| crystal | symmetry | case | theory | remark | bulk resistivity at room temperature [micro-ohm cm] | experiment |
|---|---|---|---|---|---|---|
| YRhAuCu | Pmmm | on the lattice of YRhAuAg | DFT (r2SCAN) | - | 11.0 | - |
| fluorite-type CoSi2 | - | - | DFT-PBEsol | - | 9.1 | resistivity 15 μΩ cm (fluorite, 298 K, approximate) |
| SnCu intermetallic | Cmcm, #63 | - | DFT-PBEsol | - | 7.5 | - |
| Ta4WMoCu2 intermetallic | Amm2, #38 | - | DFT-PBEsol | - | 31.8 | - |
| TiRh2Pd intermetallic | P4/mmm, #123 | - | DFT (r2SCAN) | - | 13.7 | - |
| Nb3Ru4Cu intermetallic | I4/mmm, #139 | - | DFT-PBEsol | - | 34.3 | - |
| ordered Zr0.5Ti0.5Si | Pmn21, #31 | - | DFT-PBEsol | - | 21.2 | - |
| Zr4AlSn intermetallic | I422, #97 | - | DFT (r2SCAN) | - | 49.8 | - |
| MgTaPd6 intermetallic | P4/mmm, #123 | - | DFT (r2SCAN) | - | 13.9 | - |
| hafnium zinc nitride Hf2ZnN | R-3m, #166 | - | DFT-PBEsol | - | 25.6 | - |
| ScGa3Al2 intermetallic | P-3m1, #164 | - | DFT-PBEsol | - | 20.6 | - |
| Sc3CuNi2 | P4/mmm | - | DFT-PBEsol | - | 13.6 | - |
| LaPt2Ag3 intermetallic | P6/mmm, #191 | - | DFT (r2SCAN) | - | 11.3 | - |
| YLaIrZn | F-43m | - | DFT (r2SCAN) | - | 26.9 | - |
| fcc Ir | Fm-3m, #225 | -2.25% uniaxial strain along [111] | DFT (r2SCAN) | - | 4.5 | unstrained Ir (Fm-3m): resistivity 4.71 μΩ cm (wrought metal) |
| PtCoO2 delafossite | - | +3% shear strain between [1-100] and [11-20] | DFT (r2SCAN) | - | 3.6 | unstrained PtCoO2 (delafossite, R-3m): resistivity 2.1 μΩ cm (single crystal, in the basal plane, 295 K, four-probe a.c. transport) |
| copper germanide Cu7Ge | Fm-3m, #225 | - | DFT-PBEsol | - | 5.8 | - |
| AgPtCu4 intermetallic | F-43m, #216 | - | DFT (r2SCAN) | - | 9.9 | - |
| NbRu2Pt intermetallic | P4/mmm, #123 | - | DFT (r2SCAN) | - | 11.6 | - |
| Ta4GeSiN2 | P-6m2 | - | DFT-PBEsol | - | 34.0 | - |
| calcium nickel silicide CaNiSi2 | R-3m, #166 | - | DFT (r2SCAN) | - | 13.9 | - |
| RhAl5 intermetallic | P4/mmm, #123 | - | DFT-PBEsol | - | 8.1 | - |
| Ni2Cu3 | C2/m | - | DFT (r2SCAN) | - | 3.6 | - |
| Ba2InGa3 | Cm | - | DFT-PBEsol | - | 35.0 | - |
| ordered YTe0.5S0.5 | P63/mmc, #194 | - | DFT-PBEsol | - | 25.0 | - |
| HfTaAl4 | F-43m | - | DFT (r2SCAN) | - | 18.5 | - |
| vanadium zinc nitride V2ZnN | P63/mmc, #194 | - | DFT (r2SCAN) | - | 37.6 | - |
| Mg6IrRh2 intermetallic | P-3m1, #164 | - | DFT (r2SCAN) | - | 10.1 | - |
| LaGaAl intermetallic | P-6m2, #187 | - | DFT (r2SCAN) | - | 42.6 | - |
| Y3Ga intermetallic | P4/mmm, #123 | - | DFT (r2SCAN) | - | 84.1 | - |
| zirconium antimonide ZrSb2 | I4/mcm, #140 | - | DFT-PBEsol | doubtful | 42.5 | - |
| TaTiRu3Co3 intermetallic | P4mm, #99 | - | DFT-PBEsol | - | 34.0 | - |